First-principles data

In2AlSb3 (I4/mmm), +3% uniaxial strain along [110], other dimensions held by HSE → computed band gap 0.00 eV
TaWMo2Co12 (No. 187), (0001) plane strained biaxially by +1% by GGA-PBEsol → computed band gap 0.00 eV
ordered MgS0.125Se0.875 (No. 156) by GW (G0W0@PBEsol) → computed band gap 4.06 eV
PbHfO3 (No. 99) by GGA-PBEsol → computed band gap 2.19 eV; vs expt.: PbHfO3 (perovskite, Pbam): band gap 3.4 eV (optical measurement)